Calculated properties

Formula & Symmetry & Theory & Result & experimental value \\
\hline
AlCsF$_4$ & P4/mmm & HSE06 & calculated direct gap E$_g$^dir 9.88 eV & - \\
WSeS & P$\bar{3}$m1 & HSE06 & calculated direct gap E$_g$^dir 2.14 eV & WSeS (alloy, P63/mmc): optical gap = 1.77 eV (1 layer, micro-photoluminescence peak) \\
MnThH$_8$ & Amm2 & r²SCAN & largest atomic magnetic moment 0.61 μ_B; μ$_{0M}$ 0.15 T; Fermi-level spin polarization magnitude 13 %; energy of the lowest non-ferromagnetic order relative to the ferromagnetic state 38 meV per magnetic atom & - \\
V$_5$TlS$_8$ & Cm & r²SCAN & cell volume per atom 18 Å^3/atom & V5TlS8 (C2): volume = 17.02 Å³/atom (diffraction) \\
CrMnBaF$_7$ & Imma & GGA-PBE & crystallographic density D$_x$ 3.69 g/cm³; cohesive energy 4.75 eV per atom & - \\
Lu$_2$O$_2$Se & P$\bar{3}$m1 & rev-vdW-DF2 & crystallographic density D$_x$ 9.40 g/cm³; formation energy ΔE$_{cp}$ relative to the most competing phases -74 meV per atom & - \\
MnP-type RhGe & - & r²SCAN & crystallographic density D$_x$ 9.65 g/cm³; cohesive energy 5.22 eV per atom; N(E$_F$) 0.46 per eV per atom & density = 9.7 g/cm³ (calculated from X-ray cell) \\
KRbO$_2$ & Imm2 & r²SCAN & calculated band-gap energy 2.4 eV & - \\
AgPd & Fd$\bar{3}$m & r²SCAN & modulus of rigidity (G) 47 GPa; elastic modulus 126 GPa & - \\
MnPdAs & P-62m & r²SCAN & crystallographic density D$_x$ 8.11 g/cm³; formation energy ΔE$_{cp}$ relative to the most competing phases 30 meV per atom; cohesive energy 3.83 eV per atom; N(E$_F$) 0.29 per eV per atom & - \\
TiZn$_2$Ca$_2$N$_4$ & C2/m & r²SCAN & cell volume per atom 12 Å^3/atom & - \\
MgSi2O3(SO4)2 & C2 & HSE06 & calculated band-gap energy 6.8 eV & - \\
AlMoTi$_2$ & Fm$\bar{3}$m & GGA-PBE & formation energy -0.3 eV per atom & - \\
NaK$_5$P$_2$ & P$\bar{6}$m2 & G0W0@r2SCAN & minimum direct G0W0 band gap (r2SCAN starting point) 1.16 eV; difference between the direct and fundamental band gaps (G0W0 from r2SCAN) 0.15 eV & - \\
Er2NiSb2 & P-4m2 & r²SCAN & cell volume per atom 24 Å^3/atom & - \\
YbBe2N2 & Fddd & GGA-PBE & crystallographic density D$_x$ 7.93 g/cm³; formation energy ΔE$_{cp}$ relative to the most competing phases 118 meV per atom; cohesive energy 4.89 eV per atom & - \\